DFT results

We ran PET-OMat-S (machine-learned potential) on CoCu3 (Pmmm) and found that its mean atomic volume is 12 Å3/atom. When epsilon-Ag3Sn (Pmmn) is calculated with PBE, the mean atomic volume is 19 Å3/atom. Measurements on Ag3Sn (Pmmn) find a volume of 18.49 Å³/atom (diffraction). When ordered CoAgIn1.5Al1.5 (Pm, monoclinic) (-4.5% biaxial strain in the (001) plane) is calculated with vdW-DF-C09, the mean atomic volume is 17 Å3/atom. When ordered KCl0.75Br0.25 (Pmmm, orthorhombic) (+1.2% biaxial strain in the (010) plane) is calculated with LDA, the mean atomic volume is 26 Å3/atom.